Simulation summary

When CoTeI (space group Pmmn) is calculated with rVV10, the volume is 27 Å³/atom.
When B1 indium nitride (biaxially strained by -2.4% in the (110) plane) is calculated with LDA, the volume is 12 Å³/atom. Measurements on unstrained InN (P63mc) find a volume of 15.39 Å³/atom (diffraction).
We ran r2SCAN on Tl2CdZnF6 (space group P4/mmm) (biaxially strained by +1.2% in the (001) plane) and found that its volume is 16 Å³/atom.
When InGa2AlSb3As (space group P1) is calculated with HISS, the volume is 28 Å³/atom.
We ran PBEsol on HgMg3Te3Se (space group R3m) and found that its volume is 32 Å³/atom.
We ran PBEsol on ZrIr2Pt (space group Cmmm) and found that its volume is 15 Å³/atom.
We ran r2SCAN on BaCaNi2Ru2Ge4 (space group C222) and found that its volume is 19 Å³/atom.
We ran LDA on alpha-TiAu and found that its volume is 16 Å³/atom. Measurements on TiAu (Pm-3m) find a volume of 17.23 Å³/atom (diffraction).
When NbAu2 (space group P6/mmm) (at p = 8 GPa) is calculated with LDA, the volume is 16 Å³/atom. When NbAu2 (P6/mmm) at ambient pressure is measured, the volume is 16.69 Å³/atom (diffraction).
When B2Al4AsSb5 (space group P3m1) is calculated with HSE06, the volume is 24 Å³/atom.
When AlB4N5 (space group I-4m2) (-1.5% biaxial strain in the (001) plane) is calculated with r2SCAN, the volume is 7 Å³/atom.
When In2GaAlP3Sb (space group Cm) (biaxially strained by -2% in the (001) plane) is calculated with optB88-vdW, the volume is 25 Å³/atom.
When TaPt2 (space group Cmcm) is calculated with optPBE-vdW, the volume is 17 Å³/atom. In the lab, it shows a volume of 15.90 Å³/atom (diffraction).
When wurtz-stannite Cu2CdSiSe4 (under uniaxial strain of +1% in the [010] direction) is calculated with HSE06, the volume is 23 Å³/atom.
We ran OFR2 on InGa2N2As (space group P3m1) (at p = 5 GPa) and found that its volume is 16 Å³/atom.
When Ba2IrO4 (space group I4/mmm) (biaxially strained by +0.5% in the (110) plane) is calculated with PBEsol, the volume is 15 Å³/atom.
When ZrSn2S3Se3 (space group P3m1) is calculated with HSE06+D3(BJ), the volume is 23 Å³/atom.
We ran HSE06 on Ga3AlP3Sb (space group R3m) and found that its volume is 22 Å³/atom.
We ran PBEsol on Sc5GaN6 (space group Cm) and found that its volume is 14 Å³/atom.
When Mg2SrO3 (space group P-3m1) is calculated with LDA, the volume is 11 Å³/atom.
When BeCd3S4 (space group P-43m) (-0.5% biaxial strain in the (001) plane) is calculated with MACE-MPA-0+D3(BJ) (machine-learned potential), the volume is 22 Å³/atom.
When BaSrInRh3O8 (space group R3m) is calculated with PBEsol, the volume is 15 Å³/atom.
When ordered Sr0.5Ca0.5O (space group R-3m) (biaxially strained by -3% in the (11-20) plane) is calculated with AM05, the volume is 15 Å³/atom.
When BaMg2PtSi (space group I4mm) is calculated with r2SCAN+rVV10, the volume is 23 Å³/atom.